First-principles data

TiSiC2 (P3m1), on the lattice of HfSiC2 by GW (G0W0@PBE) => calculated minimum vertical band gap 1.504 eV
Au₂S₃ (gold(III) sulfide) (Fdd2, #43) by PBEsol => formation energy 0.0 eV per atom
Nb2CoCuSn2 (P3m1), +4.5% uniaxial strain along [1-100] by PBEsol => lattice parameter a 4.492 Å, c-axis lattice parameter 5.712 Å, calculated density 9.295 g/cm3, ⟨d_NN⟩ 2.645 Å, shortest Cu nearest-neighbour distance 2.543 Å, d_max from Cu to its first coordination shell 2.896 Å
Rb₂CdHfSe₄ (P-6m2, #187) by SCAN => D(E) averaged from about 0.2 eV below to about 0.2 eV above E_F 0.513 states/eV per atom
Pb₄Sn₂Sb₂O₁₃ (Imm2, #44) by PBEsol => m_h* (harmonic average over directions) 2.952 m0
hexagonal Laves phase TiFe₂, -2% equibiaxial strain in (11-20) by EAM (force field) => atomic volume 13 Å³ per atom [expt.: unstrained TiFe2 (P63/mmc): volume = 13.00 Å³/atom (diffraction)]
Sn2SiGeO8 (Pmmm), +0.5% biaxial strain in the (001) plane by rigid-ion Morse (force field) => atomic volume 10 Å³ per atom
Hf₄W (P-3m1, #164), at a pressure of 0.5 GPa by LDA => D(E) averaged from about 0.2 eV below to about 0.2 eV above E_F 0.971 states/eV per atom
SnSiS2Se2, sheet, +3% biaxial strain in its plane by r2SCAN => ⟨d_NN⟩ 2.467 Å, distance between the outermost atomic planes 2.849 Å, shortest Sn nearest-neighbour distance 2.604 Å, d_max from Sn to its first coordination shell 2.692 Å
BaPbSn₂O₆ (P4/mmm, #123) by PBEsol+U => calculated energy gap 0.8 eV
B1 indium nitride, +0.8% equibiaxial strain in (001) by r2SCAN => calculated minimum vertical band gap 1.277 eV [expt.: unstrained InN (P63mc): band gap = 0.7 eV (300 K, direct)]
TaNb2C3 (P-3m1), on the lattice of TaNb2N3 by PBE => D(E) averaged from about 0.2 eV below to about 0.2 eV above E_F 0.301 states/eV per atom